LaBiO$_{3}$ [No. 166] was studied in hybrid DFT (HSE06), where its calculated VBM–CBM gap equals 3.06 eV.

Within hybrid DFT (HSE06), Li3In17N18 [Pm] is found to have a calculated VBM–CBM gap of 0.81 eV.

Within r²SCAN+rVV10, SnWO4 [Pnna] is found to have a calculated VBM–CBM gap of 1.37 eV. As measured, it has a band gap of 1.7 eV (α (orthorhombic), indirect, approximate).

Within hybrid DFT (HSE06), Bi16TiSi11O47(O2) [P1] is found to have a calculated VBM–CBM gap of 5.10 eV.

Ir$_{3}$Te$_{2}$Se$_{6}$ [No. 148] was studied in DFT (r2SCAN), where its calculated VBM–CBM gap equals 0.00 eV.

Within hybrid DFT (HSE06), Cu3TaSe2S2 [Cmm2] is found to have a calculated VBM–CBM gap of 2.67 eV.

Within TASK, Dy$_{2}$O$_{3}$ [No. 206] (remark: 4f levels left out) is found to have a calculated VBM–CBM gap of 6.13 eV. Experiment gives it a band gap of 4.9 eV.

Within r²SCAN+rVV10, NaMg$_{4}$Te$_{4}$I [No. 198] is found to have a calculated VBM–CBM gap of 2.96 eV.

Ta4Os4Ir4Zn3Al [P-43m] was studied in DFT (r2SCAN), where its calculated VBM–CBM gap equals 0.00 eV.

Within hybrid DFT (HSE06), Li$_{2}$CdSnTe$_{4}$ [No. 31] is found to have a calculated VBM–CBM gap of 1.75 eV.

ordered Ge$_{0.375}$Si$_{0.625}$ [No. 51] was studied in hybrid DFT (HSE06), where its calculated VBM–CBM gap equals 0.76 eV.

tetragonal TlInSe$_{2}$ was studied in an optimally tuned hybrid with spin-orbit coupling, where its calculated VBM–CBM gap equals 1.06 eV. As measured, it has a band gap of 1.18 eV (300 K, optical absorption edge).

K8Ag8Mg8HfSn7O32 [P1] was studied in hybrid DFT (HSE06), where its calculated VBM–CBM gap equals 2.79 eV.

Within HSEsol, InS [No. 140] is found to have a calculated VBM–CBM gap of 0.46 eV. Experimentally, InS (orthorhombic, Pnnm) has a band gap of 1.9 eV.

Within hybrid DFT (HSE06), In$_{2}$GaAs$_{3}$ [No. 119] is found to have a calculated VBM–CBM gap of 0.51 eV.

Within hybrid DFT (HSE06), Ga$_{2}$Al$_{4}$O$_{9}$ [No. 158] is found to have a calculated VBM–CBM gap of 6.49 eV.

Within hybrid DFT (HSE06), Cr$_{22}$VReO$_{72}$ [No. 6] is found to have a calculated VBM–CBM gap of 2.01 eV.

Bi2ScO4I [P4/mmm] was studied in DD-r²SCANH with spin-orbit coupling, where its calculated VBM–CBM gap equals 2.43 eV.

Within DFT (r2SCAN), ordered GaSb$_{0.5}$As$_{0.5}$ [No. 26] is found to have a calculated VBM–CBM gap of 0.27 eV. Measurements on GaSb0.5As0.5 (alloy, F-43m) find a band gap of 0.81 eV.

Within hybrid DFT (HSE06), CdGa$_{2}$O$_{4}$ spinel is found to have a calculated VBM–CBM gap of 3.40 eV. When it is measured, the band gap is 3.5 eV (powder, diffuse reflectance).

HgCdOSe [No. 29] was studied in hybrid DFT (HSE06), where its calculated VBM–CBM gap equals 0.25 eV.

Cu$_{14}$MgHg$_{6}$In$_{13}$BS$_{35}$ [No. 1] was studied in r²SCANh, where its calculated VBM–CBM gap equals 0.80 eV.

MgGa$_{3}$SnP$_{5}$ [No. 1] was studied in hybrid DFT (HSE06), where its calculated VBM–CBM gap equals 2.26 eV.

Na$_{6}$Zn$_{3}$Si$_{3}$Se$_{8}$S$_{4}$ [No. 121] was studied in hybrid DFT (HSE06), where its calculated VBM–CBM gap equals 3.28 eV.

Within GW (G0W0 from r²SCAN), Rb2CaCdF6 [Pmc21] (start: r²SCAN) is found to have a calculated VBM–CBM gap of 7.99 eV.

Within hybrid DFT (HSE06), Ba24Zr3RuO31S [P4mm] is found to have a calculated VBM–CBM gap of 2.46 eV.

Within hybrid DFT (HSE06), Pb$_{26}$SiS$_{27}$ [No. 160] is found to have a calculated VBM–CBM gap of 0.69 eV.

Within DFT (r2SCAN), CoAl [No. 198] is found to have a calculated VBM–CBM gap of 0.00 eV. Experiment gives CoAl (Pm-3m) a band gap of 0 eV (metallic, no gap).

SrSiO$_{3}$ [No. 2] was studied in hybrid DFT (HSE06), where its calculated VBM–CBM gap equals 6.39 eV.

Within hybrid DFT (HSE06), LiNbO3-type MgSnO$_{3}$ is found to have a calculated VBM–CBM gap of 4.23 eV. Measurements on MgSnO3 (phase not stated) find an optical gap of 3.38 eV (film, direct allowed, spray-deposited from 1:1 Mg:Sn solution, annealed at 500 C, Tauc plot).

Within DFT (r2SCAN), InPO$_{4}$ [No. 152] is found to have a calculated VBM–CBM gap of 3.83 eV. In experiments on InPO4 (orthorhombic, Cmcm), the band gap is 4.5 eV.

Y$_{3}$Ta$_{12}$NbO$_{36}$ [No. 1] (spin-unpolarized) was studied in r²SCANh, where its calculated VBM–CBM gap equals 1.52 eV.